Computed values

At the PBEsol level, a Mo-on-Ge substitution (site 1 of 3) in IrGe4 in P3121 (substituted fraction x = 1/24) shows an electronic density of states near the Fermi level (within about 0.4 eV) of 0.294 states/eV per atom.
According to PBEsol, a (010) slab of Pt2GeSi2 in P21/m (5.4 Å slab) has a workfunction of 4.7 eV.
At the HSE06 level, La substituting for Y in YAuSi in P63mc (1 in 8) shows an electronic density of states near the Fermi level (within about 0.4 eV) of 0.320 states/eV per atom.
According to v2-sregTM, VCdI4 in C2/m has a largest atomic spin magnetic moment of 2.590 Bohr magnetons.
According to LDA, a (001) slab of Pd2Al in Pnma (11.7 Å slab) has a computed band-gap energy of 0.0 eV.
According to PBEsol, an Al-on-In substitution in HfFeRhIn in F-43m (substituted fraction x = 1/8) has a substitutional energy of -1.1 eV.
At the r²SCAN level, an Ir-on-Ni substitution in BaNiO2 in Cmcm (doped with 12.5% iridium) shows a lattice constant a of 5.712 Å, a b-axis lattice constant of 9.275 Å, a c-axis length of 4.795 Å, a doped-site bond distance d_avg, averaged over the 4 nearest neighbours of 2.048 Å and a lattice volume change on a per-atom basis of 1.237 %.
At the PET-MAD-S 1.6 (machine-learned potential) level, a P-on-As substitution (site 1 of 3) in CuGe3As4 in Pmn21 (substituted fraction x = 1/16) (remark: doubtful: it relaxed to a cell whose proportions differ from the given one's by over 8%) shows a substitutional energy of -0.1 eV.
At the PBEsol+DMFT level, neutral Co on the Rh site in TaMoRh3Co3 in P-6m2 (24-atom supercell) shows a maximum dynamically screened moment of a d shell in the paramagnetic state of 0.367 Bohr magnetons and an instantaneous d-shell moment (maximum over sites) of 1.794 Bohr magnetons.
At the HSE06 level, ScBiS3 in P21/m shows a computed band-gap energy of 1.9 eV.
At the PBEsol level, a (11-20) slab of SrTa2O6 (strontium metatantalate) in P-31m (7.9 Å slab) shows a computed direct gap E_g,dir of 4.258 eV. Measurements on bulk SrTa2O6 (orthorhombic, Pnma) find a band gap of 4.4 eV.
According to MACE-MPA-0 (machine-learned potential), Co3Pd2 in P63/mmc has a G_VRH of 80.88 GPa, a VRH-averaged elastic modulus E of 210.0 GPa, an elastic constant C11 of 290.8 GPa, an elastic constant C12 of 135.8 GPa, an elastic constant C13 of 93.18 GPa and an elastic constant C33 of 336.8 GPa.
At the r²SCAN level, a neutral Pd vacancy (next to 2 Al, 2 Hf and 8 Pd) in HfPd8Al2 in Immm (33-atom simulation cell, with respect to the elemental phases) shows a formation enthalpy of 1.4 eV.
At the r²SCAN level, an Y-on-Sc substitution (6-fold site) in Sc4ZnN3 in P63/mmc (doped with 12.5% yttrium) shows a lattice constant a of 3.227 Å, a c-axis length of 24.91 Å, a doped-site bond distance d_avg, averaged over the 6 nearest neighbours of 2.395 Å and a lattice volume change on a per-atom basis of 3.393 %.
According to r²SCAN, an Ag-on-Ti substitution in Ti2InN MAX phase (substituted fraction x = 1/16) has a lattice constant a of 3.100 Å, a c-axis length of 14.03 Å, a doped-site bond distance d_avg, averaged over the 3 nearest neighbours of 2.542 Å and a lattice volume change on a per-atom basis of 1.728 %.
At the PBEsol level, a neutral native O interstitial in BaOsBiO6 in P312 (27-atom simulation cell, with respect to the elemental phases) (remark: doubtful) shows a formation enthalpy of -0.4 eV.
At the OFR2 level, ordered InSbSe0.5S0.5 in Pm (remark: doubtful: it includes the strain energy of another functional's geometry) shows a ΔE_mix vs. Pm InSbSe and Pm InSbS of -0.533 meV per atom.
At the r²SCAN level, an As-on-Se substitution (site 2 of 3) in Cs2P2MnSe6 in P21/c (doped with 8.33% arsenic) shows a lattice constant a of 6.510 Å, a b-axis lattice constant of 13.22 Å, a c-axis length of 9.963 Å, an avg. dopant–NN distance of 2.192 Å and a lattice volume change on a per-atom basis of 0.181 %.
According to r²SCAN, a neutral O vacancy (site 2 of 2) in Zr4O in R-3 (30-atom supercell) has an average outward relaxation of the first-neighbor shell around the defect of 0.008 Å and a greatest distance moved by any host atom of 0.051 Å.
According to PET-OMat-S (machine-learned potential), a (100) slab of AuAg4Al in Cmmm (7.8 Å slab) has a surface energy per unit area of 0.9 J m⁻².
According to r²SCAN, Sc3Ni2Ga in P4/mmm has a computed band-gap energy of 0.0 eV.
According to PBEsol, YScIrZn in F-43m has a bulk modulus of 114 GPa.
At the r²SCAN level, SrRhGe3 in I4mm shows a lattice constant a of 4.459 Å, a c-axis length of 10.12 Å, a crystallographic density D_x of 6.737 g/cc, an average nearest-neighbor distance ⟨d_NN⟩ of 2.613 Å and a minimum distance between any two atoms of 2.425 Å.
According to PBEsol, a (11-20) slab of Ta4SnC2P in P-6m2 (8.1 Å slab) has a surface energy per unit area of 2.6 J m⁻².
According to PBEsol, a (11-20) slab of ordered Mg0.5Cd0.5S0.75Te0.25 in P3m1 (6.3 Å slab) has an ionization potential (IP) of 5.6 eV.
According to WC, a Ni-on-Sn substitution in rutile tin dioxide in P42/mnm (substituted fraction x = 1/8) (remark: doubtful: it includes the strain energy of another functional's geometry) has a substitutional energy of 4.4 eV.
At the PBEsol level, a (100) slab of NbMo2Al8 in C2/m (13.6 Å slab) shows a surface energy per unit area of 2.2 J m⁻².
At the r²SCAN+D3(BJ) level, Ag2IrBr6 in R-3 shows an average volume per atom of 26 Å³/atom.
At the HSE06 level, the (001) surface of NbSi in P213 (7.5 Å film) (remark: doubtful: it includes the strain energy of another functional's geometry) shows a surface energy per unit area of 2.1 J m⁻².
According to HSE06, a (11-20) slab of MgPb2SSe2 in P3m1 (6.1 Å slab) has a computed band-gap energy of 1.4 eV.
At the LDA level, the (100) surface of TaRuCo2 in I4/mmm (5.5 Å film) shows a workfunction of 4.4 eV.
At the r²SCAN level, a neutral H interstitial defect in tetragonal STO (40-atom supercell) (remark: doubtful) shows a computed largest E_g near the Fermi energy of 2.429 eV and a computed HOMO-LUMO gap of 0.000 eV. As measured, undoped SrTiO3 (perovskite, I4/mcm) has a band gap of 3.26 eV (single crystal, 3 K, optical absorption).